{"formula": "RbTeO3", "sg": "C2/c", "xc": "DFT-r2SCAN", "volume [Å³ per atom]": 15.2}
{"formula": "ZnBe2N2", "sg": "P-3m1", "case": "ISPIN = 1", "xc": "DFT-HSE06", "volume [Å³ per atom]": 7.6}
{"formula": "Tl2Ti2O7", "sg": "P21/m", "xc": "DFT-r2SCAN", "volume [Å³ per atom]": 11.9}
{"formula": "La2InGaO6", "sg": "P21/c", "xc": "DFT-HSE06", "volume [Å³ per atom]": 12.9}
{"formula": "Al2O", "sg": "Fmmm", "xc": "HSE06+D3", "volume [Å³ per atom]": 16.8}
{"formula": "HfTa2VRe4", "sg": "R-3m", "xc": "DFT-r2SCAN", "volume [Å³ per atom]": 15.9}
{"formula": "GeTe2Se2S6O18F6", "sg": "P-1", "xc": "HSE06+D3", "volume [Å³ per atom]": 16.6}
{"formula": "(SF3)(BF4)", "sg": "P-3", "xc": "HSE06+D3", "volume [Å³ per atom]": 14.8, "experimental value": "(SF3)(BF4) (Pnma): volume 13.77 Å³/atom (diffraction)"}
{"formula": "PbS2", "sg": "P-3m1", "xc": "DFT-r2SCAN", "volume [Å³ per atom]": 25.7}
{"formula": "CaNi3CoO8", "sg": "R-3m", "xc": "r2SCAN+U", "volume [Å³ per atom]": 11.5}
{"formula": "SbSiSe3", "sg": "P-31m", "xc": "HSE06+D3", "volume [Å³ per atom]": 24.9}
{"formula": "Sr3BiN", "sg": "P63/mmc", "xc": "r2SCAN+rVV10", "volume [Å³ per atom]": 29.1}
{"formula": "CuSO4", "sg": "Pnma", "xc": "r2SCAN+U", "volume [Å³ per atom]": 11.3, "experimental value": "volume 11.36 Å³/atom (diffraction)"}
{"formula": "NbVTe2Cl6O2F8", "sg": "Pm", "xc": "r2SCAN+rVV10", "volume [Å³ per atom]": 18.2}
{"formula": "VTcTe", "sg": "F-43m", "xc": "r2SCAN+rVV10", "volume [Å³ per atom]": 18.3}
{"formula": "CuPt-ordered GaAlAs2", "sg": "R3m", "xc": "DFT-HSE06", "volume [Å³ per atom]": 22.9}
{"formula": "BaZrCl6", "sg": "R-3", "xc": "r2SCAN+rVV10", "volume [Å³ per atom]": 29.7}
{"formula": "KFe2As2", "sg": "I4/mmm", "xc": "DFT-r2SCAN", "volume [Å³ per atom]": 21.6}
{"formula": "PbSb2O6-type CaSb2O6", "sg": "P-31m", "xc": "DFT-r2SCAN", "volume [Å³ per atom]": 13.4, "experimental value": "volume 13.27 Å³/atom (294 K, diffraction)"}
{"formula": "CoNi3P8", "sg": "R-3", "xc": "DFT-r2SCAN", "volume [Å³ per atom]": 13.3}
{"formula": "Li3Lu6Ag3Mg20S32", "sg": "R32", "xc": "DFT-r2SCAN", "volume [Å³ per atom]": 18.5}
{"formula": "SrMg3Zn2", "sg": "P6/mmm", "xc": "DFT-r2SCAN", "volume [Å³ per atom]": 23.6}
{"formula": "Sc3Re2GeB2", "sg": "I4cm", "xc": "DFT-r2SCAN", "volume [Å³ per atom]": 14.2}
{"formula": "Ti2NbB6", "sg": "C2/m", "xc": "DFT-r2SCAN", "volume [Å³ per atom]": 8.8}